AK13 predicts that Mg2Y3CrS8 (space group R-3m) has a maximum atom-resolved spin moment of 3.207 Bohr magnetons.
revPBE0 predicts that monoclinic ScVAsPO₈ (space group Cm, monoclinic) has a maximum atom-resolved spin moment of 1.874 Bohr magnetons.
Experiment gives Sr2MnGe2O7 (P-421m) an ordered moment of 3.99 μB (for Mn, 2.5 K, neutron powder diffraction). AM05 predicts that melilite-type Sr₂MnGe₂O₇ has a maximum atom-resolved spin moment of 4.447 Bohr magnetons.
TASK gives tetragonal DyAgTe₂ (space group P-42₁m, tetragonal) a maximum atom-resolved spin moment of 4.711 Bohr magnetons.
LDA+U gives SrPuO4 (space group R-3m) a maximum atom-resolved spin moment of 2.498 Bohr magnetons.
HSE03 gives monoclinic VSn₂PtSe₈ (space group P2/m, monoclinic) a maximum atom-resolved spin moment of 1.863 Bohr magnetons.
LDA gives the (100) surface of VOF (space group Pnma) (10.5 Å film) a maximum atom-resolved spin moment of 1.928 Bohr magnetons.
GGA-PBEsol gives W substituting for Ag in orthorhombic AgCNS (space group Pnnm) (1 in 8) (remark: doubtful: the result may have an error that comes from the set-up or the analysis) a maximum atom-resolved spin moment of 0.250 Bohr magnetons.
GGA-PBEsol predicts that the (100) surface of NiAsO4 (space group I41md) (9.3 Å film) has a maximum atom-resolved spin moment of 0.791 Bohr magnetons.
HSE gives Zn substituting for Fe in FeF3 (space group I41/amd) (1 in 8) a maximum atom-resolved spin moment of 4.356 Bohr magnetons.
BLYP gives the (111) facet of cubic Tl₂ReCl₆ (space group Fm-3m, cubic) (slab thickness = 5.6 Å) (remark: not the ground state) a maximum atom-resolved spin moment of 2.102 Bohr magnetons.
HSE predicts that neutral antisite vanadium on the strontium sublattice in monoclinic SrAlVO₅ (space group C2/c, monoclinic) (periodic cell with 32 atoms) (remark: doubtful: two programs disagree under PBEsol) has a maximum atom-resolved spin moment of 2.310 Bohr magnetons.